Simulation summary

[DFT (r2SCAN)] Mo5N15Ti11 (P4mm): V/N = 9.8 Å³ per atom
[r²SCAN+U] cubic perovskite CuLaO3: V/N = 11.4 Å³ per atom [observed: CuLaO3 (P4/mmm): volume 11.59 Å³/atom (diffraction)]